DFT results

| Formula | Space group | Case | Theory | Remark | Result | lab value |
|---|---|---|---|---|---|---|
| tetragonal BaHo2PdO5 | P4/mbm | - | r²SCANh | 4f levels left out | theoretical smallest valence-to-conduction band separation at the same k-point 3.62 eV | - |
| cubic Ba3InS4Br | P-43m | - | DFT-HSE06 | - | theoretical smallest valence-to-conduction band separation at the same k-point 3.94 eV | - |
| rhombohedral Li6LaSb3 | R-3m | - | DFT-HSE06 | - | theoretical smallest valence-to-conduction band separation at the same k-point 1.23 eV | - |
| monoclinic CsIrO4 | C2/c | - | DFT-r2SCAN | - | theoretical smallest valence-to-conduction band separation at the same k-point 0.75 eV | - |
| MnO2 | P2/m | - | r²SCAN+U | - | theoretical smallest valence-to-conduction band separation at the same k-point 1.37 eV | MnO2 (P42/mnm): band gap 0.26 eV (powder) |
| orthorhombic BaZnOS | Cmcm | - | HSEsol | - | theoretical smallest valence-to-conduction band separation at the same k-point 3.70 eV; density ρ 5.52 g cm⁻³; decomposition energy ΔEd (compound minus competing phases) -21 meV/atom | - |
| TiIrP | P63mc | - | DFT-HSE06 | - | theoretical smallest valence-to-conduction band separation at the same k-point 0.43 eV | - |
| monoclinic Na3CeBiO5 | C2/m | - | DFT-r2SCAN | - | theoretical smallest valence-to-conduction band separation at the same k-point 2.03 eV | - |
| trigonal KSeO3 | P321 | - | DFT-HSE06 | - | theoretical smallest valence-to-conduction band separation at the same k-point 3.56 eV | - |
| triclinic C4H2NBr2 | P-1 | spin polarization neglected | r²SCAN+D4 | - | theoretical smallest valence-to-conduction band separation at the same k-point 2.25 eV | - |
| LuMg2Cr3S8 | R-3m | - | DFT-r2SCAN | - | theoretical smallest valence-to-conduction band separation at the same k-point 1.86 eV | - |
| monoclinic GeAs4Te7 | C2/m | - | DFT-HSE06 | - | theoretical smallest valence-to-conduction band separation at the same k-point 0.38 eV | - |